Computed values

Task: estimate the DFT-r2SCAN result for ordered Hf0.75Zr0.25Fe2 in R3m.
Answer: volume 14.6 Å³/atom

Q: What does DFT-HSE06 give for PdNiIn2Bi in P3m1 (+2.25% isotropic strain within the (10-10) plane)?
A: The density of states within about 0.2 eV of the Fermi level is 0.354 states/eV per atom.

Task: estimate the GW (G0W0 from PBE) result for C4H6Cl10Si4 in P-1.
Answer: theoretical band gap 7.55 eV

Task: estimate the MS-B86bl result for NiFe in P42/mmc (optimization started from an orthorhombic Pmmm cell) (remark: doubtful: it includes the strain energy of another functional's geometry).
Answer: energy of formation -0.08 eV/atom

Q: What does HSE03 give for Pt3In in I4/mmm (+1.6% uniaxial strain along [110])?
A: The density of states within about 0.2 eV of the Fermi level is 0.627 states/eV per atom, the mean Fermi velocity is 4.512 10⁵ m/s, the energy relative to the unstrained cell is 1.483 meV/atom and the uniaxial stress, positive in tension is 1.531 GPa.

Q: What does HSE06+D3(BJ) give for Hf2Zr2NbS10 in P3m1 (at 0.5 GPa)?
A: The theoretical band gap is 0.00 eV.

Q: What does DFT-r2SCAN give for Ru2NiCuAl2 in P4mm (at 20 GPa)?
A: The lattice constant a is 2.876 Å, the lattice constant c is 16.84 Å, the density is 9.018 g/cm³, the mean distance to the nearest neighbour is 2.457 Å, the shortest distance from Ni to its first shell of neighbours is 2.394 Å and the longest distance from Ni to its first shell of neighbours is 2.876 Å.

Task: estimate the rVV10 result for C8H12 in C2/c (at 2 GPa) (remark: without LO-TO splitting).
Answer: top optical phonon 3154 cm-1

Q: What does DFT-PBEsol give for Fe3Rh4Si in I4/mmm (remark: doubtful: it relaxed to a cell whose proportions differ from the given one's by over 8%)?
A: The density of states within about 0.4 eV of the Fermi level is 0.773 states/eV per atom and the largest spin moment on one atom is 3.021 μB.

Q: What does DFT-r2SCAN give for BaAg2 in Cmmm?
A: The density of states within about 0.4 eV of the Fermi level is 0.424 states/eV per atom, the shear modulus (Hill average) is 16.52 GPa, the Young's modulus (Hill average) is 43.11 GPa, the Poisson's ratio (Hill average) is 0.305, the longitudinal speed of sound in a polycrystal is 2.991 km/s and the transverse speed of sound in a polycrystal is 1.586 km/s.

Q: What does MACE-MPA-0 (machine-learned potential) give for RbK2Ag3C6 in C2/m?
A: The volume is 25.7 Å³/atom.

Task: estimate the DFT (LDA) result for FePt4Zn in P4/mmm (-3% isotropic strain within the (001) plane) (remark: doubtful).
Answer: magnetocrystalline anisotropy (positive for an easy axis) 0.810 meV/atom and magnetocrystalline anisotropy per volume (positive for an easy axis) 9.650 MJ/m³

Q: What does DFT-PBEsol give for BaPbSn2O6 in Pmm2 (-1.5% biaxial strain in the (010) plane) (remark: doubtful)?
A: The hole mass (harmonic mean over directions) is 1.328 m_e.

Task: estimate the DFT-PBEsol result for Zr3Ir2Cu in Cmmm.
Answer: density of states within about 0.2 eV of the Fermi level 0.621 states/eV per atom

Q: What does DFT-r2SCAN give for Mo2TiCrN4 in Imma (remark: doubtful)?
A: The volume is 9.7 Å³/atom.

Task: estimate the DFT-PBEsol result for ordered Ge0.5Si0.5O2 in P-421m (-0.8% isotropic strain within the (001) plane).
Answer: volume 8.6 Å³/atom

Q: What does PET-OMat-S (machine-learned potential) give for HfTa5Si4 in P4/m?
A: The bulk modulus is 196 GPa.

Q: What does DFT-PBEsol give for double perovskite Ba2CdOsO6?
A: The density of states within about 0.2 eV of the Fermi level is 0.497 states/eV per atom, the spin polarisation near the Fermi level is 94.05 %, the shear modulus (Hill average) is 53.12 GPa, the Young's modulus (Hill average) is 140.8 GPa, the elastic constant C11 is 219.1 GPa and the elastic constant C12 is 91.28 GPa.

Task: estimate the optB88-vdW result for Au2CdGeSe3Te in Cm (remark: doubtful: it includes the strain energy of another functional's geometry).
Answer: energy of formation -0.05 eV/atom

Task: estimate the DFT-HSE06 result for Pb4GeSe2Te3 in I4mm.
Answer: energy of formation -0.40 eV/atom

Task: estimate the DFT-HSE06 result for Mg3WN4 in C2/m (+1% isotropic strain within the (001) plane).
Answer: longest distance from W to its first shell of neighbours 1.888 Å and strain normal to the (001) plane -0.923 %

Q: What does DFT-HSE06 give for CdO in Fm-3m (+2% biaxial strain in the (110) plane, other dimensions held) (remark: doubtful)?
A: The theoretical smallest direct gap is 1.960 eV.
When unstrained CdO (rock salt, Fm-3m) is measured, the smallest direct gap is 2.3 eV.

Q: What does PBEsol+SOC give for CoNi7B4 in Cmm2?
A: The density of states within about 0.4 eV of the Fermi level is 0.729 states/eV per atom, the largest spin moment on one atom is 0.555 μB and the largest orbital moment on one atom, in size is 0.017 μB.

Q: What does B3PW91 give for Al2SnI6 in R3?
A: The theoretical smallest direct gap is 3.362 eV.

Task: estimate the DFT-PBEsol result for Zn5CdSiO8 in Immm.
Answer: onset of strong absorption (10 per μm) 3.246 eV, reflectance at 589 nm 15.91 %, refractive index at 589 nm 2.327, extinction coefficient at 589 nm 0.029, refractive index at 193 nm 2.064 and extinction coefficient at 193 nm 0.662

Task: estimate the PET-OMat-S (machine-learned potential) result for Ta3Ni in Pm-3n.
Answer: lowest optical phonon at the zone centre (negative if imaginary) 82.54 cm⁻¹

Task: estimate the SevenNet-l3i5 (machine-learned potential) result for Ba3Ga4Ge2 in C2/m.
Answer: bulk modulus 36 GPa

Task: estimate the PET-OMAD-S (machine-learned potential) result for Au3Sc3S3Te2Se in Cm.
Answer: bulk modulus 50 GPa

Task: estimate the PET-OMat-S (machine-learned potential) result for Ag3TeSe4 in Cmmm (-1% uniaxial strain along [001]) (remark: doubtful: the cells may differ in a second way, such as a distortion that only some of them made, so their differences needn't come from the stated change).
Answer: energy relative to the unstrained cell -4.887 meV/atom and uniaxial stress, positive in tension 0.172 GPa

Q: What does DFT-PBEsol give for ordered Sn0.5Si0.5N in Ima2?
A: The mean electron mass is 0.31 m_e.

Task: estimate the r2SCAN+D3(BJ)-ATM result for naphthalene (C10H8).
Answer: energy of formation -0.07 eV/atom
When it is measured, the formation enthalpy is 78.53 kJ/mol (298.15 K, combustion calorimetry).

Task: estimate the DFT-r2SCAN result for W6NiGa in Pm-3 (+3.6% isotropic strain within the (110) plane).
Answer: volume 15.7 Å³/atom